* trigonal ordered Ba1.5Sr0.5SnO3 (P-3m1, #164): HSE06 computed min. direct gap 3.075 eV
* C7H7NO2Se4 (P21/c), on the lattice of C7H7NO2S4: HSE06+D3 computed Eg 2.06 eV
* rhombohedral PtCoO2 (R-3m, #166), +1.5% uniaxial strain along [0001]: PBEsol average DOS within approximately ±0.2 eV of the Fermi level 0.251 states/eV per atom, mean carrier speed at the Fermi energy 4.874 10⁵ m/s, total energy per atom referenced to zero strain 3.851 meV/atom, axial stress under uniaxial loading (tensile positive) 8.038 GPa
* SrPbHf2O6 (Pmma), Pmma order with 67% unlike pairs: PBE0 computed Eg 5.28 eV
* rhombohedral Mo2RuNiSi2 (R3m, #160): PBEsol+DMFT computed Eg 0.00 eV
* C2H3AgClN (P21/m), at 4.5 GPa: SG4 me* 1.66 m_e
* hexagonal TiCoSi (P-62m, #189), -4.5% biaxial strain in the (10-10) plane: PBEsol V/N 12.0 A^3/atom
* MoC (P63/mmc): OFR2 average DOS within approximately ±0.2 eV of the Fermi level 0.340 states/eV per atom, mean carrier speed at the Fermi energy 3.487 10⁵ m/s, energy relative to the WC-type phase 203.5 meV/atom
* tetragonal MnRuSi4 (P4/mmm, #123), on the lattice of MnFeSi4: EV93 average DOS within approximately ±0.2 eV of the Fermi level 0.479 states/eV per atom
* tetragonal MnNi6Cd (P4/mmm, #123): SevenNet-l3i5 (machine-learned potential) V/N 11.9 A^3/atom
* orthorhombic Au3Cu (Pmmn, #59), +1.6% biaxial strain in the (001) plane: r2SCAN V/N 16.4 A^3/atom [measured: unstrained Au3Cu (Pm-3m): volume = 17.07 Å³/atom (diffraction)]
* rhombohedral Bi2Se2Te (R3m, #160), +2% biaxial strain in the (0001) plane: GW (G0W0 from PBE) computed Eg 0.53 eV [measured: unstrained Bi2Se2Te (alloy, R-3m): band gap = 0.25 eV (ARPES at 10-80 K)]
* tetragonal ordered Hf0.5Zr0.5CoAuZn (P-4m2, #115): WC net spin moment 0.23 Bohr magnetons per atom
* rhombohedral In3Ga4Sb3As4 (R3m, #160): GAM V/N 30.4 A^3/atom
* tetragonal K5Co2S4Br (I4mm, #107): HSE06 computed min. direct gap 3.730 eV, largest on-site spin moment 2.470 μ_B
* orthorhombic BaAu (Pnma, #62): r2SCAN+D3(BJ) (remark: doubtful: it includes the strain energy of another functional's geometry) E_f -0.77 eV/atom